First-principles data

| crystal | space group | experiment | functional | result |
|---|---|---|---|---|
| lawrencite (FeCl2) | - | ordered moment 4.5 μB (rhombohedral, for Fe, neutron diffraction) | PBE+U | spin moment of Fe 3.59 μB |
| siderite (FeCO3) | - | ordered moment 5 μB (calcite type, for Fe, neutron diffraction) | optB86b-vdW | spin moment of Fe 3.35 μB |
| isoferroplatinum (FePt3) | - | ordered moment 3.3 μB (for Fe, neutron diffraction) | revTPSS | spin moment of Fe 3.38 μB; spin moment of Pt 0.15 μB |
| orthorhombic LuFeO3 | - | LuFeO3 (P63cm): ordered moment 2.84 μB (for Fe, 6 K, neutron diffraction) | DFT (PBEsol) | spin moment of Fe 3.43 μB |
| schafarzikite (FeSb2O4) | - | ordered moment 3.8 μB (for Fe, 4.2 K) | revPBE | spin moment of Fe 3.37 μB |
| chalcopyrite AgFeSe2 | - | - | r2SCAN meta-GGA | spin moment of Fe 3.45 μB |
| D03 Fe3Ga | Fm-3m | ordered moment 1.5 μB (for Fe, 298 K, site A) | OFR2 | spin moment of Fe 2.42 μB |
| Y3Fe5O12 | Ia-3d | ordered moment 3.75 μB (garnet, for Fe, octahedral (a) site, polarized neutron diffraction) | PBE+D3 | spin moment of Fe 3.51 μB |
| Fe2As | P4/nmm | ordered moment 1.28 μB (for Fe, 290 K, Fe I site) | r2SCAN+rVV10 | spin moment of Fe 2.91 μB |
| FeBr2 | P-3m1 | ordered moment 4.2 μB (for Fe, 4.2 K) | rev-vdW-DF2 | spin moment of Fe 3.45 μB |
| SrFe2As2 | I4/mmm | ordered moment 0.94 μB (for Fe) | BLYP | spin moment of Fe 2.10 μB |
| hexagonal Fe2P | - | ordered moment 0.92 μB (single crystal, for Fe, 77 K, polarized neutron diffraction at liquid-nitrogen temperature) | r2SCAN+D3 | spin moment of Fe 2.43 μB |
| BaFe2Se3 | Pnma | ordered moment 2.75 μB (for Fe, at 5 K, by neutron diffraction, on a powder) | r2SCAN+D3 | spin moment of Fe 3.18 μB |
| CuAl2-type FeGe2 | - | ordered moment 1 μB (for Fe, 4.2 K, approximate) | r2SCAN meta-GGA | spin moment of Fe 2.08 μB |
| ferberite (FeWO4) | P2/c | ordered moment 4.75 μB (for Fe, 30 K, neutron powder diffraction) | r2SCAN meta-GGA | spin moment of Fe 3.38 μB |
| Pb4FeSb6S14 | P21/c | - | r2SCAN0 | spin moment of Fe 3.56 μB |